Task: estimate the vdW-DF result for 6R-CaSi2 (R-3m).
Answer: electronic density of states near the Fermi level (within about 0.2 eV) 0.144 states/eV per atom

Q: What does PBE0@PBE give for LiTaO3 (C2/c, no. 15)?
A: The theoretical band gap is 6.76 eV.
Experiment gives LiTaO3 (R3c) a band gap of 4.7 eV.

Task: estimate the PBEsol result for ordered Sc0.5Al0.25In0.25N (Cm, no. 8).
Answer: theoretical band gap 1.26 eV

Q: What does PBEsol give for InGa2As2Sb (I-4m2, no. 119) (under +2.4% shear between [110] and [001]) (remark: without LO-TO splitting)?
A: The maximum zone-center phonon frequency (no LO-TO splitting) is 238 cm-1.

Task: estimate the PBE+D3(BJ) result for ZnSnF6 (Pm, no. 6) (biaxially strained by +1% in the (100) plane).
Answer: theoretical band gap 1.82 eV

Q: What does PBE+D3(BJ) give for LiSbBr4 (R-3m, no. 166) (remark: without LO-TO splitting)?
A: The maximum zone-center phonon frequency (no LO-TO splitting) is 233 cm-1.

Task: estimate the LDA result for AgCd (Fd-3m).
Answer: cell volume per atom 17.4 Å3/atom
Experiment gives AgCd (Pm-3m) a volume of 18.46 Å³/atom (diffraction).

Q: What does MACE-MPA-0 (machine-learned potential) give for Sr2MnCoO6 (P4/mmm, no. 123) (biaxially strained by -2.4% in the (100) plane)?
A: The cell volume per atom is 11.4 Å3/atom.